Simulation summary

PET-OMat-S+D3(BJ) (machine-learned potential) run on InGaAsBi (R3m) finished: Voigt–Reuss–Hill shear modulus = 22.50 GPa, Young's modulus (Voigt–Reuss–Hill average) = 58.06 GPa, elastic constant C11 = 82.78 GPa, elastic constant C12 = 34.34 GPa, elastic constant C13 = 22.44 GPa, elastic constant C33 = 91.62 GPa
PET-OMAD-S (machine-learned potential) run on Ti2CN (#123) finished: Voigt–Reuss–Hill shear modulus = 176.7 GPa, Young's modulus (Voigt–Reuss–Hill average) = 432.0 GPa, mixing energy relative to TiN and TiC in the Fm-3m structure = -48.02 meV atom⁻¹, ν_VRH = 0.222, polycrystalline longitudinal sound velocity = 9.669 km s⁻¹, transverse elastic wave velocity in the polycrystal = 5.778 km s⁻¹; vs experiment: Ti2CN (alloy, Fm-3m): Young's modulus 430 GPa (sound velocity), Poisson's ratio 0.17 (sound velocity)
PET-OMat-S+D3(BJ) (machine-learned potential) run on Hf4ZrSe10 (P-3m1) finished: Voigt–Reuss–Hill shear modulus = 28.80 GPa, Young's modulus (Voigt–Reuss–Hill average) = 69.72 GPa, elastic constant C11 = 121.0 GPa, elastic constant C12 = 26.73 GPa, elastic constant C13 = 12.11 GPa, elastic constant C33 = 51.81 GPa
PBE run on Al2In4P2As3Sb (#1) finished: Voigt–Reuss–Hill shear modulus = 29.18 GPa, Young's modulus (Voigt–Reuss–Hill average) = 74.39 GPa, highest Γ-point phonon frequency of the simulation cell = 389.9 cm^-1, mixing energy relative to Al6P2As3Sb and In6P2As3Sb in the Cm structure = -1.338 meV atom⁻¹, ν_VRH = 0.275, empirically predicted hardness H_V = 4.406 GPa
PET-OMat-S (machine-learned potential) run on MnV3Fe4Co4Si4 (#215) finished: Voigt–Reuss–Hill shear modulus = 99.59 GPa, Young's modulus (Voigt–Reuss–Hill average) = 260.3 GPa, highest Γ-point phonon frequency of the simulation cell = 398.6 cm^-1, mixing energy relative to VFeCoSi and MnFeCoSi in the F-43m structure = -3.394 meV atom⁻¹, ν_VRH = 0.307, polycrystalline longitudinal sound velocity = 7.029 km s⁻¹
PBE+D3(BJ) run on Zn2PBr (#156) (remark: doubtful) finished: Voigt–Reuss–Hill shear modulus = 12.14 GPa, Young's modulus (Voigt–Reuss–Hill average) = 32.86 GPa, elastic constant C11 = 86.04 GPa, elastic constant C12 = 57.85 GPa, elastic constant C13 = 10.50 GPa, elastic constant C33 = 46.19 GPa
SevenNet-l3i5 (machine-learned potential) run on MgCdZnO3 (#36) finished: Voigt–Reuss–Hill shear modulus = 32.25 GPa, Young's modulus (Voigt–Reuss–Hill average) = 87.90 GPa
PET-OMat-S (machine-learned potential) run on SrEuGe4 (#119) finished: Voigt–Reuss–Hill shear modulus = 10.34 GPa, Young's modulus (Voigt–Reuss–Hill average) = 28.74 GPa, elastic constant C11 = 49.42 GPa, elastic constant C12 = 40.79 GPa, elastic constant C13 = 36.21 GPa, elastic constant C33 = 70.34 GPa
PBEsol run on zinc-blende GaN (#216) finished: Voigt–Reuss–Hill shear modulus = 106.4 GPa, Young's modulus (Voigt–Reuss–Hill average) = 268.6 GPa, elastic constant C11 = 270.3 GPa, elastic constant C12 = 147.1 GPa, elastic constant C44 = 153.3 GPa, ν_VRH = 0.262; vs experiment: C11 285 GPa (4.7 K, picosecond acoustics); GaN (F-43m): Young's modulus 293 GPa (film, Berkovich nanoindentation), C12 149 GPa (film, 515 nm, 295 K, surface Brillouin scattering), C44 157.7 GPa (film, 515 nm, 295 K, surface Brillouin scattering); GaN (P63mc): shear modulus 123 GPa (isotropic average of measured elastic constants), Poisson's ratio 0.255 (isotropic average of measured elastic constants)
PBE run on PbCdTe2 (#166) finished: Voigt–Reuss–Hill shear modulus = 17.47 GPa, Young's modulus (Voigt–Reuss–Hill average) = 46.08 GPa, elastic constant C11 = 64.79 GPa, elastic constant C12 = 31.00 GPa, elastic constant C13 = 32.25 GPa, elastic constant C33 = 61.69 GPa
MACE-MPA-0 (machine-learned potential) run on HfSn2SiO8 (Pmmm) finished: Voigt–Reuss–Hill shear modulus = 95.83 GPa, Young's modulus (Voigt–Reuss–Hill average) = 248.0 GPa, highest Γ-point phonon frequency of the simulation cell = 837.7 cm^-1, ν_VRH = 0.294, polycrystalline longitudinal sound velocity = 6.923 km s⁻¹, transverse elastic wave velocity in the polycrystal = 3.740 km s⁻¹
PBE run on In4NP2As (#160) finished: Voigt–Reuss–Hill shear modulus = 26.13 GPa, Young's modulus (Voigt–Reuss–Hill average) = 68.78 GPa, elastic constant C11 = 96.78 GPa, elastic constant C12 = 44.25 GPa, elastic constant C13 = 39.49 GPa, elastic constant C33 = 122.3 GPa